Calculated properties

ZrPdGeSi in Pm; GGA-PBEsol; density: 7.431 g/cm³; mean nearest-neighbour (NN) spacing: 2.574 angstrom; unit-cell edge length a: 6.239 angstrom; unit cell dimension b: 3.033 angstrom; c-axis lattice parameter: 7.046 angstrom; lattice parameter β (conventional cell): 90.07 degrees
kesterite Cu2ZnSnS4; GGA-PBEsol; mean atomic volume: 19.5 Å³ per atom [experiment: volume 20.02 Å³/atom (293 K, diffraction)]
Ba2SiMnS6 in P-3m1; AM05; magnetization M: 0.30 Bohr magnetons per atom
lanthanum aluminum oxide (LaAlO3) in I4/mcm, ε_biax = +3% in the (001) plane, all other strains zero; WC; calculated bandgap: 3.63 eV [experiment: unstrained LaAlO3 (perovskite): band gap 5.6 eV (d-state bandgap)]
tantalum tungsten molybdenum phosphide (TaWMo2P4) in Pmm2; GGA-PBEsol (remark: doubtful: it includes the strain energy of another functional's geometry); ΔEf: -0.73 eV per atom
niobium selenide (Nb2Se5) in I4/mmm; SevenNet-l3i5 (machine-learned potential) (remark: without LO-TO splitting); highest optical phonon frequency at Γ: 273 cm⁻¹
TaNbO5 in Pmm2, -0.5% uniaxial strain along [001]; GGA-PBE; electron band mass: 0.60 mₑ
hafnium tin nitride (Hf3Sn3N8) in R-3m, +2% equibiaxial strain in (11-20); GGA-PBE; mean atomic volume: 14.0 Å³ per atom
B1 BaTe; HSE; calculated bandgap: 2.39 eV
indium gallium phosphide (In3GaP4) in R3m; r²SCAN; hole effective mass (harmonic mean over directions): 0.191 mₑ
GeSnCl4, 2D form, lattice parameters set to CdSnCl4 values; GGA-PBE; CBM depth below vacuum: 4.44 eV
cadmium manganese selenide (CdMnSe2) in Cm, +1.6% equibiaxial strain in (010); LDA; magnetization M: 0.00 Bohr magnetons per atom
TiCd2 intermetallic in P6_3/mmc; GGA-PBE (remark: doubtful); magnetization M: 0.49 Bohr magnetons per atom
potassium cadmium iodide (KCdI3) in Pm-3m; LAK; calculated direct band gap: 0.925 eV
zinc blende InP; GGA-PBEsol; calculated bandgap: 0.56 eV [experiment: band gap 1.34 eV (zincblende, 300 K, direct)]
CdAlS2Cl in P2/m, pressurized to 4.5 GPa; r²SCAN; hole effective mass (harmonic mean over directions): 0.903 mₑ
Cu3Ge in P-6m2; RPBE; ΔEf: 0.15 eV per atom
tetragonal SrTiO3 in I4/mcm, +3% uniaxial strain along [001]; GGA-PBEsol; unit-cell edge length a: 5.450 angstrom; c-axis lattice parameter: 8.050 angstrom; density: 5.097 g/cm³; mean nearest-neighbour (NN) spacing: 2.093 angstrom; shortest O–neighbor distance in the first coordination shell: 1.942 angstrom; first-shell O bond distance (max.): 2.013 angstrom [experiment: unstrained SrTiO3 (I4/mcm): a = 5.511, c = 7.796 Å (diffraction); unstrained SrTiO3 (cubic perovskite, Pm-3m): density 5.116 g/cm³ (X-ray density)]
TaW3Mo2 intermetallic in Cm, -3% uniaxial deformation along [010]; LDA; near-Fermi-level density of states (DOS, window half-width ≈ 0.2 eV): 0.422 states/eV per atom; E_strain: 16.18 meV atom⁻¹; uniaxial stress σ (positive in tension): -10.91 GPa
Li2Cr3O7 in P21/m; r²SCAN; magnetization M: 0.50 Bohr magnetons per atom
tungsten niobium carbide (WNbC2) in P4/mmm, lattice parameters set to TaNbC2 values; PET-OMat-S (machine-learned potential); incompressibility: 267 GPa
B2AlAsSb2 in P3m1; r²SCAN; mean atomic volume: 19.8 Å³ per atom
Ni2Ge in P63/mmc; GGA-PBE; ΔEf: -0.28 eV per atom [experiment: Ni2Ge (Pnma): formation enthalpy -110.1 kJ/mol]
platinum palladium nickel silicide (PtPd2Ni3Si3) in Pm, -2% equibiaxial strain in (001); optB88-vdW; mean atomic volume: 13.2 Å³ per atom